Simulation summary

Compound; Symmetry; Theory; Remark; Highest-frequency Γ mode without LO–TO splitting [cm-1]; experimental value
cubic Ra1 S3 Zr1; Pm-3m, #221; r²SCAN+rVV10; without LO-TO splitting; 321; -
LiSrN; P42/mmc; r²SCAN+rVV10; without LO-TO splitting; 619; -
monoclinic lithium borohydride; Cc, #9; r2SCAN meta-GGA; without LO-TO splitting; 2491; -
rhombohedral B1 Ge1 Na1 O4; R3c, #161; r²SCAN+rVV10; without LO-TO splitting; 1090; -
rhombohedral As3 Lu2 O12 Rb3; R-3c, #167; r2SCAN meta-GGA; without LO-TO splitting; 921; -
VO2F; Pnma; r²SCAN+rVV10; without LO-TO splitting; 1052; -
SrTa4O11; P6322; r2SCAN meta-GGA; without LO-TO splitting; 904; -
trigonal Bi1 S1 Sb1 Se2; P3m1, #156; r²SCAN+D4; without LO-TO splitting; 249; -
TlGe3AsSe5; P1; r²SCAN+rVV10; without LO-TO splitting; 290; -
hexagonal lanthanum hydroxide; -; HSE06 hybrid DFT; without LO-TO splitting; 3867; highest zone-centre phonon 3616 cm⁻¹ (hexagonal, powder, FT-IR)
glaserite-type K3NaCr2O8; -; r2SCAN meta-GGA; without LO-TO splitting; 988; highest zone-centre phonon 943.5 cm⁻¹ (powder, 297 K, infrared absorption)
LuNiAs; F-43m; r²SCAN+rVV10; without LO-TO splitting; 202; -
rhombohedral Bi3 O6 Sc1; R-3, #148; r2SCAN meta-GGA; without LO-TO splitting; 634; -
Cu2ZnTiTe4; Pmn21; r2SCAN meta-GGA; without LO-TO splitting; 283; -
trigonal Ba1 F6 Li1 Rh1; P312, #149; r2SCAN meta-GGA; without LO-TO splitting; 545; -
B1 barium oxide; -; DFT (PBEsol); without LO-TO splitting; 77; highest zone-centre phonon 146 cm⁻¹ (infrared TO mode)